Computed values

We ran DFT-PBE on CSi4 (space group Cm) and found that its atomic volume is 15.7 Å³ per atom. When SrCaRu2O6 (space group Amm2) is calculated with DFT-PBEsol, the atomic volume is 11.4 Å³ per atom. We ran DFT-PBEsol on As2 Fe2 Sr1 (space group I4/mmm) and found that its atomic volume is 17.3 Å³ per atom. Experimentally, it has a volume of 19.04 Å³/atom (diffraction). We ran DFT-r2SCAN on ordered PtSi₀.₂₅Ge₀.₇₅ (space group Pm) (+1% equibiaxial strain in (100)) and found that its atomic volume is 16.3 Å³ per atom. When N2 Pb1 Zn2 (space group P3̄m1) is calculated with PET-OMAD-S (machine-learned potential), the atomic volume is 13.6 Å³ per atom. We ran DFT-r2SCAN on Ru5Rh (space group Pmm2) (+4.5% uniaxial strain along [100]) and found that its atomic volume is 13.8 Å³ per atom. When ordered Mg₀.₂Zn₀.₈O (space group Cm) is calculated with rigid-ion Morse (force field), the atomic volume is 11.7 Å³ per atom. When O1 Sn1 (space group F4̄3m) is calculated with optB88-vdW, the atomic volume is 21.4 Å³ per atom. As measured, O1 Sn1 (P4/nmm) has a volume of 17.46 Å³/atom (diffraction). When C5 Hf3 W3 (space group Cm) is calculated with MACE-MPA-0 (machine-learned potential), the atomic volume is 12.2 Å³ per atom. When Ca1 Cd1 S3 Zn1 (space group P3m1) (+2% equibiaxial strain in (0001)) is calculated with PET-OMat-S (machine-learned potential), the atomic volume is 26.3 Å³ per atom. We ran EAM (force field) on Al1 Cu1 (space group Pm3̄m) and found that its atomic volume is 14.0 Å³ per atom. In experiments on Al1 Cu1 (C2/m), the volume is 14.03 Å³/atom (diffraction). When TiNbAl4 (space group F222) is calculated with MACE-MPA-0 (machine-learned potential), the atomic volume is 16.7 Å³ per atom. When Cs2AuF4 (space group I4/mmm) (+2.4% biaxial strain in the (001) plane) is calculated with PET-MAD-S 1.6 (machine-learned potential), the atomic volume is 22.6 Å³ per atom. When Ni1 Ru1 (space group R3̄m) (-1% equibiaxial strain in (0001)) is calculated with DFT-PBE, the atomic volume is 12.3 Å³ per atom. When Al5 As3 Ga1 Sb3 (space group Pm) (uniaxial [001] strain of +1%) is calculated with DFT-PBEsol, the atomic volume is 26.1 Å³ per atom. When O10 Ta3 V1 (space group Pm) is calculated with DFT-PBE, the atomic volume is 13.7 Å³ per atom. We ran PET-OMat-S (machine-learned potential) on Hf1 N3 Nb2 (space group P2/m) (under an applied pressure of 5 GPa) and found that its atomic volume is 11.1 Å³ per atom. We ran optB88-vdW on K1 Li1 Nb2 O6 (space group R3) and found that its atomic volume is 12.7 Å³ per atom. When Mg1 O3 Zn2 (space group I4̄m2) (+1.2% equibiaxial strain in (001)) is calculated with DFT-PBEsol, the atomic volume is 11.9 Å³ per atom. We ran PET-OMat-S+D3(BJ) (machine-learned potential) on Janus SnSSe (space group P3m1) and found that its atomic volume is 24.3 Å³ per atom. When GeSi5N8 (space group Pm) (-1.2% uniaxial strain along [001]) is calculated with GFN1-xTB (tight binding), the atomic volume is 11.5 Å³ per atom. We ran PET-OMAD-S (machine-learned potential) on HfO2 (space group P6422) (at 4 GPa) and found that its atomic volume is 11.2 Å³ per atom. Experiment gives HfO2 (P21/c) at ambient pressure a volume of 11.53 Å³/atom (diffraction). When Mg3 Se1 Te2 (space group C2/m) is calculated with PET-MAD-S 1.6 (machine-learned potential), the atomic volume is 24.3 Å³ per atom. When MgIr6Ga6 (space group P6/mmm) is calculated with MACE-MPA-0 (machine-learned potential), the atomic volume is 16.1 Å³ per atom.